First-principles data

When PbCdS2 (P3m1) (at p = 2 GPa) is calculated with DFT-r2SCAN, the lattice constant a is 4.125 Å, the lattice constant c is 7.781 Å, the density is 5.557 g/cm³ and the mean distance to the nearest neighbour is 2.584 Å. When Sr2Pt3LiSb4 (P-4m2) is calculated with DFT-r2SCAN, the lattice constant a is 4.648 Å, the lattice constant c is 10.92 Å, the density is 8.826 g/cm³ and the mean distance to the nearest neighbour is 2.849 Å. We ran DFT-HSE06 on Mg5HgS4Se2 (P3m1) (-4.5% biaxial strain in the (11-20) plane) and found that its lattice constant a is 4.041 Å, its lattice constant c is 18.97 Å, its density is 3.598 g/cm³, its mean distance to the nearest neighbour is 2.447 Å, its shortest distance from Hg to its first shell of neighbours is 2.524 Å and its longest distance from Hg to its first shell of neighbours is 2.660 Å. When Co4Fe3Ni (P-4m2) is calculated with DFT-PBEsol, the lattice constant a is 3.450 Å, the lattice constant c is 7.194 Å, the density is 8.961 g/cm³, the mean distance to the nearest neighbour is 2.439 Å, the shortest distance from Co to its first shell of neighbours is 2.439 Å and the longest distance from Co to its first shell of neighbours is 2.530 Å. In experiments on TaAs2 (monoclinic C2/m), a = 9.343, b = 3.386, c = 7.762 Å (X-ray powder diffraction, on the paper's own axes). In experiments on unstrained TaAs2 (NbAs2 type, C2/m), the density is 10.34 g/cm³ (X-ray density, X-ray diffraction). We ran DFT-r2SCAN on TaAs2 (C2/m) (ε_[010] = +1.5%, uniaxial) and found that its lattice constant a is 9.354 Å, its lattice constant b is 3.473 Å, its lattice constant c is 7.786 Å, its density is 10.03 g/cm³, its mean distance to the nearest neighbour is 2.607 Å and its shortest distance from Ta to its first shell of neighbours is 2.672 Å. We ran DFT-r2SCAN on CrRu3 (Imm2) and found that its lattice constant a is 2.682 Å, its lattice constant b is 8.432 Å, its lattice constant c is 4.623 Å, its density is 11.28 g/cm³ and its mean distance to the nearest neighbour is 2.594 Å. We ran DFT-r2SCAN on Ni5Al6 (Immm) and found that its lattice constant a is 3.999 Å, its lattice constant b is 5.760 Å, its lattice constant c is 11.93 Å, its density is 5.505 g/cm³ and its mean distance to the nearest neighbour is 2.451 Å. When K2CdSnI6 (R3) (+2% biaxial strain in the (0001) plane) is calculated with DFT-HSE06, the lattice constant a is 8.573 Å, the lattice constant c is 20.65 Å, the density is 4.058 g/cm³, the mean distance to the nearest neighbour is 3.153 Å, the shortest distance from Cd to its first shell of neighbours is 2.964 Å and the longest distance from Cd to its first shell of neighbours is 3.125 Å.